Computed values

HSE06 predicts that a (100)-cut slab of Tl2HSBr (thickness: approx. 12 Å, indexing: ordered cell, substitution: K for outermost Tl) has a computed band-gap energy of 2.8 eV. HISS+SOC predicts that PtTe in P42/mmc (remark: doubtful) has a computed band-gap energy of 0.5 eV. In experiments on PtTe (R-3m), the band gap is 0 eV (a metal, no gap). PBEsol predicts that the (110) surface of Ti2MoMn3 in P4/mmm (8.3 Å film) has a computed band-gap energy of 0.0 eV. HSE06 predicts that a (001)-oriented surface of Pd2Al in Pnma, No. 62 (7.8 Å thick film) has a computed band-gap energy of 0.0 eV.